Simulation summary

CoAlGe (P4/nmm) (under biaxial strain of +2% in the (110) plane) was studied in r2SCAN, where its calculated band gap equals 0.0 eV.

Within r2SCAN, Y2InAl (Amm2) (constrained to the Y2InSn lattice) is found to have an electronic density of states near the Fermi level (within about 0.2 eV) of 0.818 states/eV per atom, a polarization-averaged intraband plasma energy of 3.099 eV and a ⟨ρλ⟩ (orientational average) of 18.31 10⁻¹⁶ Ω m².

Within r2SCAN, ZnO (under biaxial strain of -0.75% in the (10-10) plane) (remark: without LO-TO splitting) is found to have a highest Γ-point phonon frequency of 547 cm-1. When unstrained ZnO (P63mc) is measured, the highest zone-centre phonon is 551.7 cm⁻¹ (single crystal, 10 K, inelastic neutron scattering).

BeZnTe2 (I-42d) was studied in PBEsol, where its cell volume per atom equals 25 Å³/atom.

Within PET-MAD-S 1.6 (machine-learned potential), ZnHfN2 (I-42d) is found to have a lowest q = 0 optical phonon frequency ν_opt (minus sign if imaginary) of 136.9 cm-1.

Within rVV10, SnSi2Ge3 (Cm) is found to have an E_f of 0.1 eV atom⁻¹.

Be2PdO4 (Cmmm) was studied in r2SCAN, where its hole effective mass mh* harmonically averaged over directions equals 2.002 m_e.

GeSb2S4 (R-3m) (under biaxial strain of -2% in the (0001) plane) was studied in r²SCAN+rVV10, where its strain energy equals 7.128 meV per atom and its mean biaxial stress (tension positive) equals -2.537 GPa.